First-principles data

At the AM05 level, CsNa₂As (R3̄m, no. 166) shows an energy relative to the Pmmn structure of 37.60 meV/atom. At the SG4 level, ZrNbMnFe (F4̄3m, no. 216) shows a density of states within about 0.2 eV of the Fermi level of 0.497 states/eV per atom, a mean Fermi velocity of 2.733 10⁵ m/s, a shear modulus (Hill average) of 77.22 GPa, a Young's modulus (Hill average) of 205.5 GPa, an elastic constant C11 of 382.1 GPa and an elastic constant C12 of 112.5 GPa. At the HSE level, IrPtPd₄Au₂ (I4/mmm, no. 139) shows a formation energy of 0.01 eV per atom. According to PBEsol+SOC, HfPo (F4̄3m, no. 216) has a density of states within about 0.2 eV of the Fermi level of 1.631 states/eV per atom and an energy relative to the NiAs type structure of 908.5 meV/atom. At the HSE level, IrPtNiGa (P4/nmm, no. 129) shows a computed band gap of 0.00 eV. At the r²SCAN level, a free-standing 2D crystal of NaC₁₂ shows a density of states within about 0.2 eV of the Fermi level of 0.185 states/eV per atom. At the TPSS level, Pb₃S₂Te (P3̄m1, no. 164) (ordering with P3m1 symmetry, 17% of pairs unlike) (remark: doubtful: it includes the strain energy of another functional's geometry) shows an energy relative to the P-3m1 order with 33% unlike pairs of 0.982 meV/atom. At the r²SCAN level, SrCaTe₄ (P4/nbm, no. 125) (+0.8% [110] uniaxial strain) shows a volume of 33.6 Å³ per atom. According to GGA-PBEsol, Fe₂Pd₃Pt₂Ni (Pmm2, no. 25) has a formation energy of -0.05 eV per atom. At the DFT-LDA level, RuCuCo (Pmm2, no. 25) shows a magnetic moment of 0.50 μB per atom. At the mBEEF level, Ti₂Ag (I4/mmm, no. 139) (-2.25% [001] uniaxial strain) shows a volume of 16.9 Å³ per atom. At the HSE level, Ca₆Mg₂CN (P4/mmm, no. 123) (under 0.5 GPa) shows a volume of 26.1 Å³ per atom. At the GGA-PBEsol level, Fe₃Co₂ (P3̄m1, no. 164) ((0001)-plane biaxial strain: -4.5%) shows a computed band gap of 0.00 eV. At the GFN1-xTB (tight binding) level, AlB4N5 (I-4) (-1.5% uniaxial strain along [001]) shows an electron effective mass of 2.04 electron masses. According to HSE, IrCo2NiGa4 (R-3m) (remark: doubtful) has a volume of 12.9 Å³ per atom. At the HSE06+BSE level, MgCdH₄F₈ (F222, no. 22) shows a binding energy of the lowest direct exciton of 1.546 eV, an energy of the lowest bright exciton of 6.380 eV and a refractive index at 589 nm with excitons of 1.498. According to PET-OMat-S (machine-learned potential), HfCoIn₅ (P4/mmm, no. 123) has a bulk modulus of 77 GPa. At the r²SCAN level, FeB-type ZrGe ((001)-plane biaxial strain: -0.75%) shows a longest distance from Ge to its first shell of neighbours of 3.040 Å and a strain normal to the (001) plane of 0.424 %. At the revTPSS level, BeCaO2 (I-42d) (+1% biaxial strain in the (001) plane) shows a median energy of the optical transitions of 9.234 eV, an energy relative to the unstrained cell of 1.579 meV/atom and a mean in-plane stress, positive in tension of 2.590 GPa. At the GGA-PBEsol level, Hf7Rh6 (R-3m) shows a formation energy of -0.72 eV per atom. At the GGA-PBEsol level, GaAl₃P₂Sb₂ (Cm, no. 8) ((001)-plane biaxial strain: +1%) shows a volume of 24.7 Å³ per atom. According to r²SCAN, Ti₆CSb (R3̄, no. 148) has a volume of 16.2 Å³ per atom. According to SG4, Ta₄BC (P4/mbm, no. 127) has a density of states within about 0.4 eV of the Fermi level of 0.452 states/eV per atom. At the GGA-PBEsol level, Fe₄CoPt₃ (P4/mmm, no. 123) shows a density of states within about 0.2 eV of the Fermi level of 0.791 states/eV per atom, a spin polarisation near the Fermi level of -51.18 % and a largest spin moment on one atom of 2.925 μB. At the BEEF-vdW level, Ru₂Cu₇Al₃ (I4̄m2, no. 119) (ε_biax = +3% in the (001) plane, all other strains zero) shows a magnetic moment of 0.06 μB per atom. At the HSE level, La₃YAu₄Si₄ (C2/m, no. 12) shows a volume of 22.6 Å³ per atom. According to GGA-PBEsol, Pb₂H₃I (P3̄m1, no. 164) has a density of states within about 0.2 eV of the Fermi level of 0.070 states/eV per atom, an elastic constant C11 of 51.98 GPa, an elastic constant C12 of 43.60 GPa, an elastic constant C13 of 19.71 GPa, an elastic constant C33 of 72.51 GPa and an elastic constant C44 of 21.73 GPa. According to B3LYP, Sn₂SeTe (Cm, no. 8) (lattice parameters set to Pb₂SeTe values) has a computed smallest direct gap of 1.611 eV and a median energy of the optical transitions of 3.329 eV. When BaSi2 (Pnma) is measured, a = 8.92, b = 6.75, c = 11.57 Å (diffraction, on the paper's own axes). When unstrained BaSi2 (orthorhombic BaSi2 type, Pnma) is measured, the density is 3.54 g/cm³. According to r²SCAN, orthorhombic BaSi₂ ((010)-plane biaxial strain: -1.5%) has a lattice constant a of 8.906 Å, a lattice constant b of 6.816 Å, a lattice constant c of 11.42 Å, a density of 3.708 g/cm³, a mean distance to the nearest neighbour of 2.718 Å and a shortest distance from Si to its first shell of neighbours of 2.378 Å. At the GGA-PBEsol level, Au₂GeO₃ (Imm2, no. 44) shows a density of states within about 0.2 eV of the Fermi level of 0.149 states/eV per atom. According to GGA-PBEsol, ZrOs₂Sn (Fm3̄m, no. 225) has a computed band gap of 0.30 eV. At the HSE06+BSE level, KHCl2 (P21/m) (on the lattice of TlHCl2) shows a binding energy of the lowest direct exciton of 1.585 eV, an energy of the lowest bright exciton of 5.123 eV and a refractive index at 589 nm with excitons of 1.708.